DFT results

At the LDA level, Se<sub>Te</sub> in a sheet of WTe<sub>2</sub> (4.17% Se) shows a VBM depth below vacuum of 5.03 eV.
According to HLE17, I substituting for S (site 1 of 2) in Cu2ZnGeS2Se2 in Pmn21 (25% I) has a calculated maximum bandgap in the neighbourhood of the Fermi energy of 0.698 eV and a calculated occupied-unoccupied gap of 0.000 eV. Experimentally, Cu2ZnGeS2Se2 (alloy, I-4) has a band gap of 1.69 eV (film, external quantum efficiency edge).